Calculated properties

ordered Sr$_{0.5}$Ca$_{0.5}$TiO$_{3}$ [I$\bar{4}$2m], under an applied pressure of 12 GPa; PET-OMat-S (machine-learned potential); average volume per atom 11.1 A^3/atom
Ba$_{2}$TiSnO$_{6}$ [Pmm2]; GGA-PBE (remark: without LO-TO splitting); highest Γ-point phonon frequency 648 1/cm
KBiTe2 [R-3m]; r²SCAN; calculated min. direct gap 1.631 eV
Sn2S3Se [P3m1], at 1 GPa; PET-OMAD-S+D3(BJ) (machine-learned potential); average volume per atom 21.2 A^3/atom
SnGeSiSe$_{6}$ [P2]; HSE06@PBE; calculated bandgap energy 1.06 eV
Be2Zn3S3Se2 [R3m]; WC; conduction-band effective mass 0.20 m₀
Ga$_{6}$As$_{2}$PSb$_{3}$ [P31m]; r²SCAN; E$_{form}$ -0.29 eV atom⁻¹
SrBiO$_{2}$Br [Cmcm]; GGA-PBEsol; lattice constant a 5.753 Å; b 12.70 Å; c lattice constant 5.649 Å; theoretical density 6.574 g/cm^3; average nearest-neighbour interatomic distance 2.484 Å; vs experiment: a = 5.768, b = 12.825, c = 5.646 Å (diffraction, on the paper's own axes)
Cu2CoSnS4 [Fmm2], +2% biaxial strain in the (001) plane, other dimensions held; SCAN; net magnetization 0.00 Bohr magnetons per atom
Cd$_{2}$SbCl [R3m]; PBE+D3(BJ); average volume per atom 32.8 A^3/atom
ordered Na$_{0.5}$Li$_{0.5}$Mn$_{2}$S$_{4}$ [F$\bar{4}$3m], under biaxial strain of -0.5% in the (110) plane; GGA-PBEsol; theoretical density 3.478 g/cm^3; average nearest-neighbour interatomic distance 2.331 Å; min. Na–1NN distance 2.460 Å; first-shell Na bond distance (max.) 2.468 Å; strain perpendicular to the (110) plane 0.623 %
face-centered cubic palladium, under an applied pressure of 5 GPa; GGA-PBE; average volume per atom 14.9 A^3/atom; vs experiment: Pd (Fm-3m) at ambient pressure: volume = 14.75 Å³/atom (diffraction)
rock-salt magnesium oxide, under an applied pressure of 1.5 GPa; GGA-PBE; calculated bandgap energy 4.57 eV; vs experiment: MgO (Fm-3m) at ambient pressure: band gap = 7.8 eV (direct)
SnSeO$_{5}$ [Pnma]; GGA-PBE; average volume per atom 17.0 A^3/atom
Cu2InScO4 [P-3m1]; r²SCAN; E$_{form}$ -1.96 eV atom⁻¹
Ba$_{3}$Hf$_{2}$TiO$_{9}$ [P$\bar{3}$m1]; MACE-MPA-0 (machine-learned potential); average volume per atom 14.3 A^3/atom